{"formula": "Hf2IrCo2", "sg": "P4/mbm", "xc": "PET-OMat-S (machine-learned potential)", "average volume per atom [Å³/atom]": 15.3}
{"formula": "RuRh4", "sg": "C2/m", "xc": "r²SCAN", "average volume per atom [Å³/atom]": 13.7}
{"formula": "SiO2", "sg": "P212121", "xc": "PET-OMat-S (machine-learned potential)", "average volume per atom [Å³/atom]": 15.3, "measured": "volume = 15.57 Å³/atom (diffraction)"}
{"formula": "Sr4Al3In", "sg": "Pm", "xc": "GGA-PBEsol", "average volume per atom [Å³/atom]": 36.7}
{"formula": "Hf2Zr4PtAu3Ni2Al6", "sg": "Cm", "xc": "HSEsol", "average volume per atom [Å³/atom]": 17.0}
{"formula": "Co2Al3", "sg": "R-3m", "xc": "GGA-PBEsol", "average volume per atom [Å³/atom]": 12.7}
{"formula": "Ba2CaPbTi4O12", "sg": "Fmm2", "xc": "HISS", "average volume per atom [Å³/atom]": 12.3}
{"formula": "CdHg4SeTe4", "sg": "P1", "xc": "GGA-PBEsol", "average volume per atom [Å³/atom]": 33.3}
{"formula": "InAl3SbAs3", "sg": "P1", "xc": "HSE", "average volume per atom [Å³/atom]": 25.7}
{"formula": "Rh3Cu2Ag2", "sg": "Cmcm", "xc": "MACE-MPA-0 (machine-learned potential)", "average volume per atom [Å³/atom]": 14.8}
{"formula": "AlB2-type YB2", "sg": "P6/mmm", "xc": "r²SCAN", "average volume per atom [Å³/atom]": 12.1, "measured": "volume = 12.12 Å³/atom (diffraction)"}
{"formula": "WHg2TlF6", "sg": "Immm", "xc": "r²SCAN", "average volume per atom [Å³/atom]": 21.7}
{"formula": "NbTa5W3", "sg": "Imm2", "xc": "GGA-PBEsol", "average volume per atom [Å³/atom]": 16.9}
{"formula": "MgZr3Co4", "sg": "C2/m", "xc": "MACE-MPA-0 (machine-learned potential)", "average volume per atom [Å³/atom]": 15.6}
{"formula": "CoPt3Ni3", "sg": "Imm2", "xc": "SevenNet-0 (machine-learned potential)", "average volume per atom [Å³/atom]": 13.2}
{"formula": "BaSrMgHgN", "sg": "Pmmm", "xc": "GGA-PBEsol", "average volume per atom [Å³/atom]": 25.4}
{"formula": "SnGeCSi5", "sg": "P222", "xc": "r²SCAN-L", "average volume per atom [Å³/atom]": 19.0}
{"formula": "Re2WNi12", "sg": "I4/m", "xc": "GGA-PBEsol", "average volume per atom [Å³/atom]": 11.1}
{"formula": "Cs2Mg2Zn6As5P", "sg": "Fmm2", "xc": "r²SCAN", "average volume per atom [Å³/atom]": 23.8}
{"formula": "Pb3Sn2S2Se3", "sg": "R3m", "xc": "r²SCAN", "average volume per atom [Å³/atom]": 27.5}
{"formula": "Ni7In3", "sg": "C2/m", "xc": "r²SCAN+rVV10", "average volume per atom [Å³/atom]": 13.0}
{"formula": "Ba3SiS4O", "sg": "R3m", "xc": "r²SCAN", "average volume per atom [Å³/atom]": 28.0}
{"formula": "NbW6", "sg": "C2/m", "xc": "PET-MAD-S 1.6 (machine-learned potential)", "average volume per atom [Å³/atom]": 16.2}
{"formula": "HfAlC2", "sg": "P4/mmm", "xc": "GGA-PBEsol", "average volume per atom [Å³/atom]": 11.3}